DFT results

Within optB86b-vdW, In-site Pb (PbIn) in GaInSe2 in P-3m1 (under -1.2% of biaxial strain in the (0001) plane, 12.5% Pb) (remark: doubtful: the moment doesn't fit the electron count, so bands are partly filled on this k-mesh) is found to have a total magnetization of the cell of 0.649 Bohr magnetons and a largest atomic spin magnetic moment of 0.121 Bohr magnetons.
PtNiSi2 in Pm was studied in RPBE, where its E_f equals -0.5 eV/atom.
AlIn2P2As(11-20) in P3m1 (6.2 Å film) was studied in HSE06@PBE, where its calculated band gap equals 1.3 eV.
Within DFT-PBEsol, the (110) surface of IrCu in P4/mmm (11.3 Å film) is found to have a calculated band gap of 0.0 eV.
CuTi2(001) in I4/mmm (21.2 Å film) was studied in DFT-PBEsol, where its N(E) within ~0.2 eV of E_F equals 1.149 states/eV per atom.
CuPt3(110) in Pmmm (9.0 Å film) was studied in DFT-PBE, where its average nearest-neighbour interatomic distance equals 2.700 angstrom, its film thickness measured between the outermost atomic centers equals 6.836 angstrom and its shortest interatomic distance d_min equals 2.674 angstrom.
A neutral Al-on-Ga antisite (site 1 of 3) in Ga3AlN4 in Pm (32-atom cell, from the pure elements) was studied in DFT-PBEsol, where its E_f equals -1.8 eV.
Within DFT-PBEsol, CdZn5Mg2O8 in P1 is found to have a direction-averaged hole mass m_h (harmonic mean) of 0.662 m₀ and a ΔH_mix relative to MgZn3O4 (Cmc21) and MgCd3O4 (Cmc21) of 10.94 meV/atom.
Within DFT-r2SCAN, AlB2P3 in I-4m2 (remark: doubtful) is found to have a CBM effective mass of 0.34 m₀.
VTiO4(010) in Cmmm (6.6 Å film) was studied in DFT-PBEsol, where its N(E) within ~0.2 eV of E_F equals 0.253 states/eV per atom, its degree of spin polarisation around E_F equals 99.61 % and its largest atomic spin magnetic moment equals 0.972 Bohr magnetons.
Pd3Pt2(010) in Immm (7.9 Å film) was studied in DFT-PBE, where its average nearest-neighbour interatomic distance equals 2.736 angstrom, its film thickness measured between the outermost atomic centers equals 5.989 angstrom and its shortest interatomic distance d_min equals 2.666 angstrom.
Within PBE+D3(BJ), an atomically thin sheet of ReW3S6Se2 in Cm (2 layers) is found to have a calculated band gap of 0.0 eV.
An atomically thin sheet of Sb2Te3 in Pnma (1 layer) was studied in PBE+D3(BJ), where its CBM effective mass equals 0.11 m₀.
Within DFT (LDA), TiS(11-20) in P-6m2 (9.6 Å film) is found to have a surface energy of 2.2 J m-2.
Within DFT-r2SCAN, V5S4(110) in I4/m (18.8 Å film) is found to have a N(E) within ~0.2 eV of E_F of 0.734 states/eV per atom.
Sc5YN6(100) in C2/m (4.9 Å film) was studied in PET-OMAD-S (machine-learned potential), where its surface energy equals 3.3 J m-2.
NaCl-type TlI was studied in DFT (LDA), where its calculated minimum direct band gap equals 2.020 eV. Experiment gives TlI (Cmcm) a band gap of 2.79 eV.
The (10-10) surface of NiAs-type CrTe in P63/mmc (3.5 Å film) was studied in DFT-PBEsol, where its N(E) within ~0.2 eV of E_F equals 0.336 states/eV per atom, its degree of spin polarisation around E_F equals 64.78 % and its largest atomic spin magnetic moment equals 3.397 Bohr magnetons.
rock-salt MgS(001) (13.1 Å film) was studied in r2SCAN+rVV10, where its valence band maximum below the vacuum level equals 5.8 eV.
The neutral Sb vacancy (VSb) in Sb3As in R-3m (under +1.5% of biaxial strain in the (0001) plane, 32-atom cell, As-rich) was studied in DFT-PBE, where its E_f equals 1.3 eV.
tetragonal rutile VO2(100) (6.8 Å film) was studied in RPBE (remark: doubtful: it includes the strain energy of another functional's geometry), where its surface energy equals 0.4 J m-2.
AlB3N4 in P-43m was studied in PW91 (remark: doubtful: it includes the strain energy of another functional's geometry), where its ΔH_mix relative to BN (F-43m) and AlN (F-43m) equals 291.4 meV/atom.
The (11-20) surface of SrCeO3 in P3m1 (3.9 Å film) was studied in DFT-PBE, where its valence band maximum below the vacuum level equals 4.5 eV.
hexagonal InN(11-20) (7.2 Å film) was studied in DFT-r2SCAN, where its EA equals 4.8 eV. When InN (P63mc) is measured, the electron affinity is 5.8 eV.
Ge2Si3 in C2/m was studied in DFT (LDA), where its volume equals 21 A^3/atom.
Within r2SCANh, neutral Mg on the Sn site (MgSn) (site 1 of 2) in Sn2MgO3 in P21/m (24-atom cell) is found to have a calculated widest band gap in the vicinity of the Fermi level of 2.235 eV and a calculated energy gap between occupied and unoccupied states of 2.235 eV.
GeSiO4 in C2 was studied in HSE06@PBE, where its calculated band gap equals 6.3 eV.
Within HSE06@PBE, ZrHfO4(001) in P-421m (19.3 Å film) is found to have a valence band maximum below the vacuum level of 6.8 eV.
Hf3S2Se2Te2 in C2/m was studied in PBE+D3(BJ), where its mean interlayer spacing ⟨d⟩ equals 6.360 angstrom.
Within DFT-PBE, a neutral native Au interstitial (Au_i) in GaAuSc2Te5 in P3m1 (36-atom cell, from the pure elements) (remark: doubtful: it includes the strain energy of another functional's geometry) is found to have an E_f of 0.5 eV.
ZnMgO2(11-20) in R-3m (4.6 Å film) was studied in DFT-PBE, where its calculated minimum direct band gap equals 0.306 eV. Experiment gives ZnMgO2 (alloy, P63mc) a band gap of 4.5 eV (film).
Within AM05, TiHfO4 in P-421m (remark: doubtful: it includes the strain energy of another functional's geometry) is found to have an E_f of -3.3 eV/atom. In the lab, TiHfO4 (orthorhombic alpha-PbO2 type, disordered, Pbcn) shows a formation enthalpy of -2034 kJ/mol, or -3.513 eV/atom (powder, 298 K, oxide-melt solution calorimetry with tabulated oxide enthalpies).